First-principles data

In3Al2Sb3As2 [Cm], at 1 GPa; HSE06; theoretical bandgap energy 0.9 eV
A15 Mo₃Ir; PET-OMAD-S (machine-learned potential); formation energy -0.1 eV atom⁻¹
Sc3In2N5 [Immm], +3% biaxial strain in the (100) plane; PBEsol; strain energy per atom 26.58 meV/atom; mean in-plane normal stress in the tension-positive convention 11.58 GPa
MgZn₂O₃ [I-4m2, No. 119]; HSE06@PBE; theoretical minimum direct band gap 3.237 eV [expt.: MgZn2O3 (alloy, P63mc): band gap = 3.99 eV (film, optical transmission)]
Mg₃GaSn₄ [Pmmm, No. 47], (001) biaxial strain, ε = +0.5%; PBEsol; density of states within about 0.2 eV of the Fermi energy 0.440 states/eV per atom; strain energy per atom 0.228 meV/atom; mean in-plane normal stress in the tension-positive convention 0.349 GPa
BaCaY4O8 [F-43m]; r2SCAN; volume per atom 17 Å3/atom
strontium (Sr) [Im-3m, No. 229], (111) biaxial strain, ε = +1.5%; WC; density of states within about 0.2 eV of the Fermi energy 1.504 states/eV per atom; mean Fermi velocity ⟨v_F⟩ 2.563 10⁵ m/s
Pb₃ZrTiRuO₉ [Amm2, No. 38], (100) biaxial strain, ε = -1.2%; r2SCAN; net magnetic moment μ 0.1 μ_B/atom
ordered Hf₀.₅Zr₀.₅O₂ [I4₁/a, No. 88]; PBEsol (remark: without LO-TO splitting); highest optical phonon frequency at Γ 699 cm^-1
ilmenite-type zinc metagermanate [R-3, No. 148], +0.75% [0001]/[1-100] shear strain; r2SCAN; strain energy per atom 0.062 meV/atom; σ_shear 0.226 GPa
Co₆NiTa₂Ti₂ [P3m1, No. 156]; r2SCAN; volume per atom 13 Å3/atom
WCu₈ [I4/mmm, No. 139]; PBEsol; formation energy 0.2 eV atom⁻¹
TiAsSe4 [P2/m]; r2SCAN+D3(BJ); formation energy -0.6 eV atom⁻¹
Mn₂CuPb [F-43m, No. 216]; PBEsol; volume per atom 15 Å3/atom
In₃Ga₃N₂As₄ [P3m1, No. 156]; PET-MAD-S 1.6 (machine-learned potential); volume per atom 21 Å3/atom
Ti₃SnN [Cmcm, No. 63]; r2SCAN (remark: without LO-TO splitting); highest optical phonon frequency at Γ 598 cm^-1
VCr2 [P21/m]; PBEsol; optical reflectance for 589 nm light 62.75 %; index of refraction at 589 nm 4.053; 589 nm extinction coefficient 4.241; index of refraction at 193 nm 0.749; 193 nm extinction coefficient 2.402
Ba₃Mg₆Pt₃Ag₂Au [Fmm2, No. 42], (010) biaxial strain, ε = +3%; HSE06; theoretical bandgap energy 0.0 eV
VMnCoGe [P4mm, No. 99]; r2SCAN; volumetric mass density 8.445 g/cc; mean NN distance 2.446 Å; a 2.934 Å; lattice constant c 5.422 Å; ⟨d_NN⟩ (Mn site, 14-fold coordination) 2.641 Å
Ce2Ir3PdSi4 [P-4m2]; PBEsol; net magnetic moment μ 0.1 μ_B/atom
Ge2SSe [Pmn21], +1.6% biaxial strain in the (010) plane, other dimensions held; rev-vdW-DF2 (remark: doubtful); CBM effective mass 0.47 m_e
Mg2Sc2Pt3 [R-3m], -3% biaxial strain in the (0001) plane; r2SCAN; volume per atom 18 Å3/atom
TaRuNiSi₃ [R3m, No. 160]; MN15-L; density of states within about 0.2 eV of the Fermi energy 0.369 states/eV per atom
Pb2HgSeTe2 [I4/mmm]; LAK (remark: doubtful: it includes the strain energy of another functional's geometry); formation energy -0.3 eV atom⁻¹